Simulation summary

Q: What does TM give for RhNaSe2 (space group R-3m)?
A: The enthalpy of formation is -0.71 eV per atom.

Task: estimate the DFT-HSE06 result for BaCa2SrTaNbO9 (space group P3m1).
Answer: calculated bandgap 4.70 eV

Task: estimate the PET-MAD-S 1.6 (machine-learned potential) result for Ti2MoRu9 (space group P-3m1).
Answer: polycrystalline shear modulus in the Voigt-Reuss-Hill approximation 71.19 GPa, modulus of elasticity (Hill average) 194.0 GPa, elastic stiffness constant C11 379.1 GPa, elastic stiffness constant C12 182.8 GPa, elastic stiffness constant C13 146.2 GPa and elastic stiffness constant C33 411.2 GPa

When KN3 (I4/mcm) is measured, the volume is 16.62 Å³/atom (diffraction).
Task: estimate the PET-OMat-S+D3(BJ) (machine-learned potential) result for potassium azide (space group R-3m).
Answer: V/N 20.3 Å3/atom